Calculated properties

Ge2 Ni1 Y1 (Amm2) by DFT-LDA → density of states within about 0.2 eV of the Fermi energy 0.507 states/eV per atom, Fermi velocity averaged over the Fermi surface 3.526 10⁵ m/s
Ca1 Cd1 Mg2 O4 (Cmmm), +3% biaxial strain in the (001) plane, other dimensions held by TASK → calculated E_gap 3.86 eV
Al1 Mn1 Os1 (P4/nmm) by GGA-PBEsol (remark: without LO-TO splitting) → maximum zone-center phonon frequency (no LO-TO splitting) 384 cm⁻¹
Mo2 N1 Ta1 (C2/m) by r2SCAN meta-GGA → formation energy per atom -0.42 eV atom⁻¹
Ag1 Cl4 Cs5 (I4/mmm), -0.8% uniaxial strain along [001] by PET-MAD-S 1.6 (machine-learned potential) (remark: without LO-TO splitting) → maximum zone-center phonon frequency (no LO-TO splitting) 145 cm⁻¹
Bi2 Sc1 Ti2 Zr1 (I4mm) by r2SCAN meta-GGA → density of states within about 0.2 eV of the Fermi energy 0.775 states/eV per atom
stannite Ag2CoSnS4, +1.6% biaxial strain in the (100) plane by r2SCAN meta-GGA → mean atomic volume 22.6 A^3/atom
Ag3 Au2 In1 (P-6m2) by SevenNet-l3i5 (machine-learned potential) (remark: without LO-TO splitting) → maximum zone-center phonon frequency (no LO-TO splitting) 155 cm⁻¹
ordered Sn0.4Si0.4Ge0.2 (R3m) by GGA-PBEsol → mean atomic volume 26.1 A^3/atom
t-HfO2, -1.2% biaxial strain in the (100) plane by r2SCAN meta-GGA → mean atomic volume 10.9 A^3/atom [expt.: unstrained HfO2 (P21/c): volume = 11.53 Å³/atom (diffraction)]
As2 In7 Sb5 (R3m) by HSE06 hybrid DFT → formation energy per atom -0.24 eV atom⁻¹
Mg1 Pt5 (Cmmm) by GGA-PBEsol (remark: without LO-TO splitting) → maximum zone-center phonon frequency (no LO-TO splitting) 298 cm⁻¹